C5H14ClN3 (P21/c): theory against experiment

Volume
- calculated, vdW-DF3-opt2: 8.458 Å³/atom
- calculated, HSE06+D3: 8.639 Å³/atom
- calculated, r2SCAN+D3(BJ): 8.518 Å³/atom
- calculated, optB88-vdW: 8.437 Å³/atom
- calculated, rVV10: 8.52 Å³/atom
- calculated, PET-OMAD-S+D3(BJ) (machine-learned potential): 8.257 Å³/atom
- expt.: 8.96 Å³/atom (143 K, diffraction)
- expt.: 8.91 Å³/atom (120 K, diffraction)